Calculated properties

LDA gives Ca$_{2}$AuMg [P4/mmm] an average volume per atom of 24.0 Å³/atom.
optB86b-vdW gives Co$_{2}$WSi$_{3}$ [P$\bar{4}$m2] an average volume per atom of 13.6 Å³/atom.
r2SCAN gives MgCd$_{3}$ZnTe$_{5}$ [R3m] an average volume per atom of 33.6 Å³/atom.
PBEsol predicts that LaLiOSe [P4/nmm] has an average volume per atom of 18.4 Å³/atom.
r2SCAN predicts that Ag$_{2}$ZnGeTe$_{4}$ [I$\bar{4}$2m] has an average volume per atom of 30.6 Å³/atom.
optB88-vdW gives CaMgAu$_{2}$ [C2/m] an average volume per atom of 21.7 Å³/atom.
AM05 gives Pd$_{2}$AuZn$_{3}$ [P4/mmm] (P = 5 GPa) an average volume per atom of 13.8 Å³/atom.
HISS gives Pb$_{4}$S$_{2}$SeTe [I$\bar{4}$m2] (P = 1 GPa) an average volume per atom of 28.6 Å³/atom.
PBEsol predicts that Lu$_{2}$Ge$_{2}$O$_{7}$ [C2/m] has an average volume per atom of 13.5 Å³/atom. In the lab, Lu2Ge2O7 (P41212) shows a volume of 12.57 Å³/atom (diffraction).
OFR2 gives CaAuAl [P-62m] an average volume per atom of 20.9 Å³/atom.
HSE06 predicts that TaNb [Fd$\bar{3}$m] has an average volume per atom of 18.0 Å³/atom.
revTPSS predicts that TaFeIrAl [F$\bar{4}$3m] has an average volume per atom of 14.0 Å³/atom.
r2SCAN-L gives Mg$_{3}$PtAl$_{3}$Ge$_{2}$ [P$\bar{6}$2m] an average volume per atom of 17.4 Å³/atom.
SevenNet-l3i5 (machine-learned potential) gives SrSnS$_{3}$ [C2/m] an average volume per atom of 25.2 Å³/atom.
PBEsol predicts that CuSn$_{2}$ [Fm$\bar{3}$m] has an average volume per atom of 21.8 Å³/atom.
HSE03 gives AuAg4In [P2/m] an average volume per atom of 18.4 Å³/atom.
PBEsol predicts that hexagonal CdSe (ε$_{biax}$ = -1.5% in the (11$\bar{2}$0) plane) has an average volume per atom of 27.8 Å³/atom. Experimentally, unstrained CdSe (P63mc) has a volume of 28.05 Å³/atom (diffraction).
SevenNet-0 (machine-learned potential) predicts that Y3Lu5O4 [C2] has an average volume per atom of 19.1 Å³/atom.
r2SCAN predicts that InBP2 [R3m] (-1.2% uniaxial strain along [1-100]) has an average volume per atom of 18.2 Å³/atom.
SevenNet-0 (machine-learned potential) gives Ti7Cr [Cmmm] an average volume per atom of 16.4 Å³/atom.
HSE06 gives Zr2MoRu [Fm-3m] an average volume per atom of 17.6 Å³/atom.
HISS+SOC gives Ti$_{4}$PAsBiSb [P2/m] (ε$_{biax}$ = -1.5% in the (001) plane) an average volume per atom of 18.3 Å³/atom.
LDA gives stannite-type Cu$_{2}$CdSnSe$_{4}$ an average volume per atom of 23.5 Å³/atom. Experiment gives Cu2CdSnSe4 (I-42m) a volume of 24.26 Å³/atom (diffraction).
r2SCAN predicts that TiAgCu [I4mm] has an average volume per atom of 15.1 Å³/atom.